Calculated properties

formula, symmetry, system, theory, remark, static dielectric constant, observed
rhombohedral NaNCO, "R-3, No. 148", -, GGA-PBEsol, -, 3.9, -
Li2Nb2Se3S, P3m1, -, LDA, doubtful, 15.9, -
rhombohedral ordered BaSe0.5Te0.5, "R-3m, No. 166", -, r²SCAN, -, 12.1, -
tetragonal CaCsCl3, "P4/mbm, No. 127", -, GGA-PBEsol, -, 11.3, -
monoclinic SbNbO4, "P21/c, No. 14", -, r²SCAN, -, 29.5, -
orthorhombic InYS3, "Pnma, No. 62", -, r²SCAN, -, 23.8, -
monoclinic LaAg5Ba2Se5S, "Cm, No. 8", +0.5% biaxial strain in the (010) plane, GGA-PBEsol, doubtful, 15.9, -
monoclinic YLaRbKS4, "P2/m, No. 10", -, GGA-PBEsol, -, 13.0, -
trigonal SnMgSeO6, "P312, No. 149", -, r²SCAN, -, 11.0, -
SnHfSi2O7, C2, -, GGA-PBEsol, -, 24.8, -
monoclinic ordered AuAlS1.5Se0.5, "C2, No. 5", -, GGA-PBEsol, -, 13.6, -
ZnS, R3m, on the lattice of ZnSe, r²SCAN, -, 11.2, "unstrained ZnS (F-43m): static permittivity = 8.9 (300 K, oscillator fit to infrared reflectivity)"
cubic ordered Ta0.25Nb0.75CoGe, "P-43m, No. 215", -, GGA-PBEsol, -, 32.3, -
tetragonal ordered Ba0.5Sr0.5Te, "P4/mmm, No. 123", -, GGA-PBEsol, -, 12.9, -
monoclinic ordered Al0.25Ga0.75P0.5Sb0.5, "C2, No. 5", -, GGA-PBEsol, doubtful, 15.1, -
cubic double perovskite NbAlSr2O6, -, "+4.5% uniaxial strain along [111], other dimensions held", r²SCAN, -, 36.4, "unstrained NbAlSr2O6 (Fm-3m): static permittivity = 19 (ceramic, at 8.3 GHz, sintered in oxygen)"
CsC2O2, C2/m, -1.2% uniaxial strain along [010], r²SCAN, -, 5.8, -
trigonal ordered BeCd0.5Zn0.5Te2, "P3m1, No. 156", -, r2SCAN+D3(BJ)-ATM, -, 9.2, -
monoclinic HfSn2GeN4, "Cm, No. 8", -, r²SCAN, -, 20.2, -
tetragonal KN3, I4/mcm, -, r2SCAN+D3(BJ), -, 5.0, static permittivity = 6.9
La3O4I, P4/mmm, -, r²SCAN, -, 17.8, -
triclinic NbTaSrBaO7, "P1, No. 1", -, r²SCAN, -, 13.8, -
cinnabar-type HgSe, "P3221, No. 154", -, r²SCAN, -, 18.1, "HgSe (zincblende, F-43m): static permittivity = 25 (298 K)"
cubic SrSiO3, "Pm-3m, No. 221", at 10 GPa, GGA-PBEsol, -, 16.0, SrSiO3 (C2/c) at ambient pressure: static permittivity = 7 (approximate value)
KAgF6, R-3m, at 4.5 GPa, r²SCAN, -, 4.7, -
CsRbTe, P4/nmm, +3% biaxial strain in the (001) plane, r²SCAN, -, 6.0, -
orthorhombic AlCsSeS, "Ama2, No. 40", -0.5% uniaxial strain along [001], GGA-PBEsol, -, 7.5, -
triclinic InLiNa2Br2Cl4, "P1, No. 1", +1.6% uniaxial strain along [100], r²SCAN, -, 6.7, -
monoclinic Sn2CaO5, "C2/c, No. 15", -, r²SCAN, -, 15.6, -
trigonal CaSrNCl, "P-3m1, No. 164", -, GGA-PBEsol, -, 14.8, -
CsAcF4, P4/mmm, "+3% uniaxial strain along [001], other dimensions held", r²SCAN, -, 7.9, -
orthorhombic MgP2, "Pna21, No. 33", -, GGA-PBEsol, -, 9.7, -